First-principles data

In experiments on CO2 (alpha-CO2 (cubic), Pa-3), the highest zone-centre phonon is 2344 cm⁻¹ (film, 65 K, infrared transmission spectroscopy). DFT-LDA gives CO$_2$ in Pnma (remark: without LO-TO splitting) a top zone-centre optical mode of 2428 cm⁻¹.
TPSS gives GaAu$_4$Ca$_2$Ge$_3$ in P$\bar{4}$m2 a calculated E$_{gap}$ of 0.0 eV.